| formula | space group | case | method | remark | result | measured |
|---|---|---|---|---|---|---|
| B2 CoAl | Pm-3m | (110) surface, 4.0 Å film | PBEsol | - | mean density of states in a window of roughly ±0.2 eV centred on EF 1.340 states/eV per atom | - |
| B-phase VO2 | - | - | MACE-MPA-0 (machine-learned potential) | - | cell volume per atom 12.0 Å³ per atom | volume 11.42 Å³/atom (diffraction) |
| Li4I3Cl | Pm-3m | - | PBEsol | doubtful | direction-averaged hole mass mh (harmonic mean) 0.873 m_e | - |
| 3R-NbS2 | - | two-dimensional crystal, 4L | LDA | - | work function Φ 6.36 eV | - |
| PdPtSTe | Pmm2 | - | revTPSS | doubtful: it includes the strain energy of another functional's geometry | ΔEf -0.12 eV atom⁻¹ | - |
| wurtzite AlAs | P63mc | Zn substituting for Al, 1 in 18 | RPBE | - | calculated width of the largest electronic gap close to EF 1.794 eV; calculated energy of the lowest unoccupied state relative to the highest occupied state 0.000 eV | undoped AlAs (cubic, F-43m): band gap 2.16 eV (indirect) |
| W3Mo2(1 1 0) surface | I4/mmm | film thickness 4.4 Å | EAM (force field) | - | γ_surf 2.40 J m-2 | - |
| SnPbSi4Ge6 | Cm | - | PBEsol | - | mean Sn–neighbor distance (4 nearest neighbors) 2.627 angstrom; mean Pb–neighbor distance (4 nearest neighbors) 2.683 angstrom | - |
| hcp Cs | - | point defect Rb_Cs, 1/36 substitution | PET-OMat-S (machine-learned potential) | - | substitution energy E_sub 0.00 eV | - |
| Pb4SSeTe2 | Pmm2 | neutral point defect S_Te (site 1 of 2), relative to the pure elements, supercell of 32 atoms | r2SCAN | - | formation energy E_f -0.26 eV | - |
| In3GaO6 | R3 | neutral point defect V_In (site 1 of 3), 40-atom supercell | PBE | - | mean outward displacement of first-shell atoms from the defect site 0.163 angstrom; displacement d_max of the most displaced host atom 0.212 angstrom | - |
| HfTiGe2Si2 | F222 | - | PET-OMat-S (machine-learned potential) | - | cell volume per atom 16.2 Å³ per atom | - |
| C | R-3m | two-dimensional crystal, 3L | rev-vdW-DF2 | - | cleavage energy Ecl 0.35 J m-2 | - |
| TaN(10-10) surface | P6_3/mmc | film thickness 5.1 Å | PBE | - | mean density of states in a window of roughly ±0.2 eV centred on EF 0.553 states/eV per atom | - |
| KLiTa2O6 | R3 | - | PBEsol | - | cell parameter a 5.542 angstrom; cell length c 13.89 angstrom | - |
| MgSn2Br6 | P-31m | - | PET-OMAD-S (machine-learned potential) | - | incompressibility 32 GPa | - |
| In4TeSeS2 | Pm | - | r2SCAN+D3(BJ) | - | ΔEf -0.62 eV atom⁻¹ | - |
| Pt2Mo-type VNi2(1 1 0) surface | Immm | film thickness 10.2 Å | PBEsol | - | mean density of states in a window of roughly ±0.2 eV centred on EF 0.918 states/eV per atom | - |
| Ta2O5 | Cmmm | neutral Ta vacancy, 28-atom cell | PBE | - | mean outward displacement of first-shell atoms from the defect site -0.081 angstrom; displacement d_max of the most displaced host atom 1.290 angstrom | - |
| Mg3ZnGe4O12 | C2 | - | MACE-MPA-0 (machine-learned potential) | - | cell volume per atom 11.4 Å³ per atom | - |
| B2 ScAl | - | - | r2SCAN | - | cell volume per atom 19.1 Å³ per atom | - |
| rutile GeO2(1 0 0) surface | - | film thickness 4.4 Å | PBEsol | - | average distance from each atom to its closest neighbor 1.833 angstrom; geometric slab thickness excluding atomic radii 4.130 angstrom; smallest interatomic separation 1.830 angstrom | - |
| FeCo2Zn | P4/mmm | - | PBE | - | magnetic moment 1.26 Bohr magnetons per atom | - |
| wolframite InTaO4 | P2/c | - | LDA | - | calculated bandgap 3.70 eV | - |